When TiW4 in P-1 is calculated with r²SCAN, the V/N is 15.9 Å³/atom.
When Co4SnGe7 in P-43m is calculated with GGA-PBEsol, the E_form is -0.17 eV/atom.
When Ca2CN2BrI in Cm is calculated with PET-MAD-S 1.6 (machine-learned potential), the V/N is 23.2 Å³/atom.
When ordered MgS0.8Te0.2 in I-4 is calculated with HSE06, the calculated energy band gap is 3.84 eV.
When W2MoS3Se3 in Cm is calculated with PET-OMAD-S+D3(BJ) (machine-learned potential), the Voigt–Reuss–Hill shear modulus is 49.34 GPa, the E_Hill is 122.1 GPa and the ν_VRH is 0.237.
When HfSn2S6 in R-3 (at 0.5 GPa) is calculated with HSE06+D3(BJ), the calculated smallest direct gap is 1.836 eV.
When MgZnCdGe3As6 in P1 is calculated with PET-OMat-S (machine-learned potential), the E_form is -0.12 eV/atom.
We ran HSE06+D3(BJ) on V2TiS5Te in P3m1 and found that its V/N is 18.0 Å³/atom.
When Mg2Si in Fm-3m (+2% uniaxial strain along [111], other dimensions held) is calculated with r2SCAN0, the calculated smallest direct gap is 3.293 eV. In the lab, unstrained Mg2Si (Fm-3m) shows a smallest direct gap of 2.17 eV (roughly, at 77 K, by reflectivity).
We ran DD-r2SCANH on InAl4P3As2 in Imm2 (-3.6% biaxial strain in the (001) plane, other dimensions held) and found that its calculated energy band gap is 2.22 eV.
When MgTiAuPd in F-43m is calculated with LDA, the calculated energy band gap is 0.00 eV.
We ran r²SCAN on Pb3HgSn2Te6 in Amm2 and found that its density ρ is 7.658 g/cc, its ⟨dNN⟩ is 3.178 Å, its unit-cell edge length a is 6.396 Å, its lattice parameter b is 6.395 Å, its length of lattice vector c is 19.35 Å and its mean distance between the mercury site and the 6 closest atoms is 3.213 Å.
When NiCu5 in P2/m is calculated with HISS, the V/N is 11.6 Å³/atom.
When Ba3MoO6 in R-3 is calculated with r²SCAN (remark: without LO-TO splitting), the highest-frequency Γ mode without LO–TO splitting is 732 1/cm.
When RuCuGaAl in F-43m (on the lattice of RuPdGaAl) is calculated with LDA, the density of states N(E) averaged over approximately EF ± 0.2 eV is 0.444 states/eV per atom and the average electron speed at the Fermi level is 6.427 10⁵ m/s.
We ran GGA-PBEsol on zirconium nitride (ZrN) in P-62m (-1.2% biaxial strain in the (0001) plane) and found that its density of states N(E) averaged over approximately EF ± 0.2 eV is 0.668 states/eV per atom, its E_strained − E_unstrained is 5.375 meV/atom and its average of the two in-plane principal stresses (tension taken as positive) is -5.625 GPa.